Calculated properties

Mo₃ReS₄Te₄ (space group Pm, #6); PBE+D3(BJ); lattice parameter a: 5.722 Å; b: 3.284 Å; c-axis length: 13.02 Å; crystallographic density Dx: 7.559 g/cm³; average nearest-neighbour interatomic distance: 2.496 Å; lattice angle β of the conventional cell: 91.66 degrees
Cs₂YAgF₆ (space group Fm3̄m, #225), Cd atom occupying an Ag lattice site, 1 in 4; r²SCAN; total spin moment ms of the cell: 1 Bohr magnetons; maximum local spin moment: 0.226 Bohr magnetons
MgCu₂ (space group R3̄m, #166), Cd atom occupying a Mg lattice site, under -1.5% of biaxial strain in the (111) plane, 1 in 8; GGA-PBEsol; average DOS within approximately ±0.4 eV of the Fermi level: 0.371 states/eV per atom
diamond cubic Si (space group Fd3̄m, #227), (001)-oriented surface, 10.9 Å film, hydrogen-capped; GGA-PBE (remark: doubtful: it includes the strain energy of another functional's geometry); surface energy referenced to the bulk and molecular H₂: 0.416 J m-2
orthorhombic GeSe, 2D slab, 1 layer; HSE06@PBE; EA: 3.1 eV [expt.: GeSe (Pnma): electron affinity 4.27 eV (ionisation energy less the band gap)]
RuIrO₄ (space group Cmmm, #65); r²SCAN; average DOS within approximately ±0.2 eV of the Fermi level: 0.432 states/eV per atom
Rb₂Sn₂O₃ (space group R3̄m, #166); HSE06@PBE; theoretical bandgap: 1.5 eV
cubic BAs, (110)-oriented surface, 6.7 Å film; SevenNet-l3i5 (machine-learned potential); surface formation energy: 1.1 J m-2